DFT results

Task: estimate the WC result for zinc-blende germanium carbide (F-43m) (remark: doubtful: it includes the strain energy of another functional's geometry).
Answer: relative energy vs. the P3m1 polymorph -0.36 meV atom⁻¹

Task: estimate the DFT-LDA result for orthorhombic CdZnSeTe (Pmm2) (biaxially strained by +1% in the (001) plane).
Answer: strain energy 0.894 meV atom⁻¹ and mean in-plane stress (negative in compression) 0.580 GPa

Q: What does DFT-LDA give for tetragonal silicon disulfide (I-42d) (uniaxially strained by -4.5% along [100])?
A: The strain energy is 3.965 meV atom⁻¹ and the uniaxial tensile stress (negative in compression) is -1.293 GPa.

Task: estimate the DFT (r2SCAN) result for tetragonal NaGa4 (I4/mmm).
Answer: volume 20 Å³/atom
Experiment gives it a volume of 20.17 Å³/atom (diffraction).

Task: estimate the rev-vdW-DF2 result for orthorhombic AlBN2 (Amm2) (under 2 GPa pressure).
Answer: unit cell dimension a 5.357 Å, b-axis lattice constant 2.782 Å, c lattice constant 15.09 Å, theoretical density 2.917 g/cm3, average nearest-neighbor distance 1.573 Å and shortest bond length from N to its first coordination sphere 1.427 Å

Q: What does DFT (PBE) give for monoclinic In2Ag3Sn2 (C2/m)?
A: The ⟨d_NN⟩ (Ag site, 6-fold coordination) is 2.973 Å.

Task: estimate the PBE+U result for orthorhombic GdCu5Sn (Pnma).
Answer: magnetic moment 0.0 μ_B/atom

Q: What does PBEsol+D3 give for orthorhombic CdHgPCl (Pmm2) (biaxially strained by +2.4% in the (010) plane) (remark: doubtful)?
A: The hole conductivity effective mass (directional harmonic mean) is 0.497 mₑ.

Q: What does MACE-MPA-0 (machine-learned potential) give for trigonal CuIr (P-3m1)?
A: The formation energy from the elements is 0.1 eV per atom.

Q: What does DFT (PBE) give for a sheet of Tl2AlGaSe2Te2 (remark: doubtful)?
A: The ionization potential (IP) is 5.4 eV.

Task: estimate the DFT (PBEsol) result for AlTaC2 (P3m1).
Answer: volume 12 Å³/atom

Task: estimate the PET-OMAD-S (machine-learned potential) result for trigonal Ta2VMoC2 (P3m1).
Answer: volume 13 Å³/atom

Task: estimate the PBE+D3 result for orthorhombic sodium germanate (Na2GeO3) (Cmc21) (remark: doubtful: it includes the strain energy of another functional's geometry).
Answer: formation energy from the elements -1.8 eV per atom

Task: estimate the r2SCAN+D3(BJ) result for monoclinic AlB7N8 (Cm).
Answer: volume 10 Å³/atom

Task: estimate the DFT (r2SCAN) result for tetragonal Mg2Co3Cu3C2 (P-4m2) (remark: doubtful: a missing or small moment may come from starting with too little spin, or none).
Answer: near-Fermi-level density of states (DOS, window half-width ≈ 0.2 eV) 0.536 states/eV per atom

Task: estimate the DFT (PBE) result for tetragonal RbNaTa2O6 (P4/mmm).
Answer: polycrystalline shear modulus in the Voigt-Reuss-Hill approximation 105.3 GPa, polycrystalline Young's modulus (Hill) 266.4 GPa, single-crystal elastic constant C11 410.8 GPa, single-crystal elastic constant C12 81.75 GPa and single-crystal elastic constant C13 74.70 GPa

Q: What does Tersoff (force field) give for zinc-blende silicon carbide (uniaxially strained by +2.4% along [001])?
A: The strain energy is 6.623 meV atom⁻¹ and the uniaxial tensile stress (negative in compression) is 9.043 GPa.

Task: estimate the PBE+D3(BJ) result for rhombohedral CoNiO4 (R-3m).
Answer: near-Fermi-level density of states (DOS, window half-width ≈ 0.2 eV) 0.402 states/eV per atom, spin polarization near the Fermi level -70.44 % and maximum spin magnetic moment on a single atom 0.736 Bohr magnetons

Task: estimate the PET-OMat-S (machine-learned potential) result for trigonal Hf2CrN3 (P-3m1) (biaxially strained by +1.5% in the (0001) plane).
Answer: volume 11 Å³/atom

Q: What does vdW-DF2 give for monoclinic Zn3S2Se (Cm)?
A: The volume is 23 Å³/atom.

Q: What does DFT-LDA give for monoclinic WSSe (Cm)?
A: The hole conductivity effective mass (directional harmonic mean) is 0.728 mₑ.

Task: estimate the PET-OMat-S (machine-learned potential) result for cubic ZrNi4Zn (F-43m) (under biaxial strain of +1.6% in the (110) plane, other dimensions fixed).
Answer: strain energy 7.509 meV atom⁻¹ and mean in-plane stress (negative in compression) 5.622 GPa

Task: estimate the DFT (PBEsol) result for Mg2SSe (P3m1) (-1% uniaxial strain along [0001]).
Answer: static dielectric constant κ 7

Q: What does DFT (PBE) give for trigonal Tl2LiInCl6 (P-3m1) (uniaxially strained by +1% along [0001])?
A: The volume is 29 Å³/atom.